Simulation summary

PdAu7 (Fm-3m, cubic) by PBE (remark: without LO-TO splitting) -> top optical phonon 152 cm-1
Sn7Ge2Si7 (P3m1, trigonal) by PET-MAD-S 1.6 (machine-learned potential) (remark: without LO-TO splitting) -> top optical phonon 459 cm-1
Ag2AlGaS4 (I-4, tetragonal) by r²SCAN -> hole mass (harmonic mean over directions) 0.759 m_e
YGdV2O6 (P4/mmm), on the lattice of LaGdV2O6 by PBE (remark: doubtful) -> net moment 0.73 μB/atom
TlBr, freestanding sheet, both in-plane lattice constants changed by +0.8% by PW91 -> ionization energy 5.52 eV
NiO, freestanding sheet by HSE06 -> net moment 0.00 μB/atom
Li2SbNbO6 (R3) by PBEsol (remark: doubtful) -> hole mass (harmonic mean over directions) 2.071 m_e
InSe, freestanding sheet by HSE06 -> computed smallest direct gap 2.221 eV
Sc2GaAlO6 (P-6m2, hexagonal), biaxially strained by -1% in the (0001) plane by LDA -> lattice constant a 3.197 Å, lattice constant c 11.62 Å, density 4.560 g/cm³, mean distance to the nearest neighbour 1.920 Å, shortest distance from Al to its first shell of neighbours 1.846 Å, longest distance from Al to its first shell of neighbours 1.852 Å
B1 GeC by WC (remark: doubtful: it includes the strain energy of another functional's geometry) -> energy of formation 1.22 eV/atom
WSeTe, freestanding sheet, both in-plane lattice constants changed by +1% by HSE06@PBE -> computed band gap 1.68 eV
GaInN2 (Pmc2_1, orthorhombic) by PBE -> computed band gap 0.37 eV; vs measured: In0.5Ga0.5N (alloy, wurtzite, P63mc): band gap = 1.75 eV (film, 295 K, optical absorption)
NiCu2Ag (P4/mmm) by PBE -> lowest optical phonon at the zone centre (negative if imaginary) 117.8 cm⁻¹
In4TeSe2S (Cm, monoclinic) by r²SCAN -> shortest distance from S to its first shell of neighbours 2.499 Å, longest distance from S to its first shell of neighbours 2.499 Å
YRu3Si2 (P6/mmm), -1% biaxial strain in the (11-20) plane by MACE-MPA-0 (machine-learned potential) -> energy relative to the unstrained cell 2.717 meV/atom, mean in-plane stress, positive in tension -2.698 GPa
Pt4Ni4GeSi7 (Pm, monoclinic) by PBE -> shortest distance from Ge to its first shell of neighbours 2.427 Å, longest distance from Ge to its first shell of neighbours 2.710 Å
InGa3N3As (P3m1, trigonal), uniaxial [0001] strain of +1.2% by PET-OMAD-S (machine-learned potential) -> volume 15.0 Å³/atom
orthorhombic NaBF4, biaxially strained by +2% in the (001) plane, cell otherwise fixed by PBE -> computed smallest direct gap 7.850 eV
SrPbTi2O6 (I4mm, tetragonal) by PW91 (remark: doubtful: it includes the strain energy of another functional's geometry) -> energy of formation -2.76 eV/atom
La3Mn3Al2C2 (P-4m2, tetragonal) by r²SCAN -> net moment 1.00 μB/atom
InTe, sheet, on the lattice of InSe by PBE0@PBE -> computed smallest direct gap 3.116 eV
Ni2In3 (P-3m1) by r²SCAN -> density of states within about 0.2 eV of the Fermi level 0.302 states/eV per atom
Ge5Si7 (Cm, monoclinic) by Tersoff (force field) -> shear modulus (Hill average) 55.37 GPa, Young's modulus (Hill average) 137.3 GPa, Poisson's ratio (Hill average) 0.240, Vickers hardness (empirical estimate) 8.361 GPa, longitudinal speed of sound in a polycrystal 6.635 km/s, transverse speed of sound in a polycrystal 3.880 km/s
InAlPAs (Pmm2, orthorhombic) by WC -> volume 24.3 Å³/atom
HfS2, freestanding sheet by HSE06 -> electron affinity 4.89 eV
zinc blende BN by LDA -> volume 5.8 Å³/atom; vs measured: volume = 5.91 Å³/atom (diffraction)
SnSiC2 (P3m1) by r²SCAN -> computed band gap 1.33 eV
Ag3In3AuSb (Pmm2, orthorhombic) by r²SCAN (remark: doubtful: the k-mesh, or the interpolation on it, may be too coarse) -> density of states within about 0.2 eV of the Fermi level 0.306 states/eV per atom
In2Ga2SSe3 (P3m1, trigonal), uniaxial [11-20] strain of -2% by r2SCAN+D4 -> computed smallest direct gap 0.972 eV
Cd3SeTe2 (Cm, monoclinic), Cm ordered phase, 39% dissimilar pairs by PW91 (remark: doubtful: it includes the strain energy of another functional's geometry) -> energy of formation -0.49 eV/atom
Ag3Pd3Sn2 (Pm, monoclinic) by SevenNet-0 (machine-learned potential) (remark: without LO-TO splitting) -> top optical phonon 155 cm-1
Rb12IClBr10 (C2/m), at 3 GPa by CHGNet 0.3.0+D3(BJ) (machine-learned potential) -> volume 31.1 Å³/atom